formula & space group & system & measured & theory & remark & result \\
\hline
SnGe3S2Se2 & Pm & - & - & GW (G₀W₀@PBE) & - & calculated band gap 1.03 eV \\
SnGe$_2$SeTe$_2$ & P3m1, trigonal & - & - & PET-OMAD-S (machine-learned potential) & - & elastic constant C44 35.67 GPa; Poisson's ratio (Hill average) 0.235; longitudinal speed of sound in a polycrystal 3.415 km/s; transverse speed of sound in a polycrystal 2.010 km/s; elastic Debye temperature 223.1 K \\
NaRuO$_2$ & R$\bar{3}$m, rhombohedral & -4.5% uniaxial strain along [0001], other dimensions held & - & PBE & - & lowest optical phonon at the zone centre (negative if imaginary) 202.5 cm⁻¹ \\
TiAlN2 & P3m1 & - & - & PBEsol & - & density 3.803 g/cm³; mean distance to the nearest neighbour 1.921 Å; lattice constant a 3.164 Å; lattice constant c 15.54 Å; mean distance from the Ti site to its 4 nearest neighbours 1.973 Å \\
Sr$_2$TiN$_2$I$_2$ & I4/mmm, tetragonal & - & - & PBE & - & energy of formation -1.40 eV per atom \\
NiRu & P4/mmm, tetragonal & - & - & PET-OMat-S (machine-learned potential) & - & lowest optical phonon at the zone centre (negative if imaginary) 180.3 cm⁻¹ \\
Li3Au & Fm-3m & - & - & PET-OMat-S (machine-learned potential) & - & lowest optical phonon at the zone centre (negative if imaginary) 159.0 cm⁻¹ \\
LiAgNb$_2$O$_6$ & R3, rhombohedral & +3.6% biaxial strain in the (0001) plane & - & PBE & - & strain normal to the (0001) plane -2.822 % \\
ZrVN$_2$ & P4/mmm, tetragonal & - & - & PBE & doubtful & spin polarisation near the Fermi level 43.51 %; largest spin moment on one atom 1.106 μB \\
InAl2P3 & I-4m2 & - & - & GW (G₀W₀@PBE) & - & calculated smallest direct gap 2.506 eV \\
CuNiInF$_6$ & P4$_2$nm, tetragonal & - & - & PBE+U & - & net moment 0.23 μB per atom \\
GeSi$_7$ & I$\bar{4}$2m, tetragonal & - & - & LDA & - & elastic Debye temperature 565.6 K \\
Al$_2$AgCuCl$_8$ & P$\bar{4}$, tetragonal & - & - & SevenNet-l3i5 (machine-learned potential) & without LO-TO splitting & top optical phonon 473 cm⁻¹ \\
Ga$_4$P$_3$As & Amm2, orthorhombic & - & GaP0.75As0.25 (alloy, F-43m): band gap = 2.12 eV (300 K, indirect, single-crystal epitaxial film, optical measurement) & GW (G₀W₀@PBEsol) & - & calculated band gap 1.83 eV \\
CoRu & P4/mmm, tetragonal & - & - & PBEsol & - & bulk modulus 301 GPa \\
CdI2-type HfS$_2$ & - & +2% uniaxial strain along [1-100] & - & GW (G₀W₀@PBEsol) & - & calculated smallest direct gap 2.691 eV \\
MnCr$_2$O$_4$ & F$\bar{4}$3m, cubic & - & MnCr2O4 (Fd-3m): band gap = 2.5 eV (single crystal, 10 K, optical conductivity onset from reflectivity) & HSE06 & - & calculated band gap 3.72 eV \\
LiNbCl$_6$ & R$\bar{3}$, rhombohedral & -2.4% uniaxial strain along [0001] & - & vdW-DF & - & energy relative to the unstrained cell 1.559 meV/atom; uniaxial stress, positive in tension -0.852 GPa \\
elpasolite Cs2NaBiF6 & Fm-3m & - & - & PBE+U & - & lowest optical phonon at the zone centre (negative if imaginary) -43.18 cm⁻¹ \\
cubic perovskite ScRh$_3$B & - & - & volume = 13.56 Å³/atom (diffraction) & SCAN & - & volume 13.5 Å³ per atom \\
Mg3Zn5O8 & Pm & - & - & PBEsol & - & lattice constant a 7.639 Å; lattice constant b 3.262 Å; lattice constant c 7.640 Å; density 4.620 g/cm³; mean distance to the nearest neighbour 1.969 Å; β of the conventional cell 94.74 ° \\
MgCdZnO$_3$ & Cm, monoclinic & at 4 GPa & - & LDA & - & hole mass (harmonic mean over directions) 0.486 m_e \\
SbNbO$_4$ & Cmmm, orthorhombic & at 4 GPa & - & LDA & without LO-TO splitting & top optical phonon 684 cm⁻¹ \\
Pb$_2$HgS$_2$Se & P3m1, trigonal & - & - & PBE & - & energy of formation -0.38 eV per atom \\
LuIn$_3$ & Pm$\bar{3}$m, cubic & - & - & PBEsol & doubtful & mean Fermi velocity 7.280 10⁵ m/s \\
beta-Sn3N4 & P63/m & - & Sn3N4 (γ, spinel, Fd-3m): band gap = 1.55 eV & r2SCAN+D3(BJ) & - & calculated smallest direct gap 0.586 eV \\
Al$_5$InAs$_3$P$_3$ & P1, triclinic & - & - & PBE & - & calculated band gap 1.48 eV \\
N$_{3}$PZr & Amm2 & - & - & GLLB-SC & - & mean electron mass 0.60 electron masses \\
Cs2PtC2 & P-3m1 & +3% uniaxial strain along [0001] & - & SCAN & - & energy relative to the unstrained cell 18.64 meV/atom; uniaxial stress, positive in tension 6.846 GPa \\
Si2As2O & Cmc21 & - & - & PBE & - & transverse speed of sound in a polycrystal 2.866 km/s; elastic Debye temperature 339.8 K \\
AuAgMg2 & Fm-3m & - & - & RPBE & - & density of states within about 0.2 eV of the Fermi level 0.279 states/eV per atom; mean Fermi velocity 12.45 10⁵ m/s \\
YLuTa$_2$O$_8$ & C2, monoclinic & -1.2% biaxial strain in the (001) plane & - & HSE06@PBE & - & calculated smallest direct gap 6.088 eV \\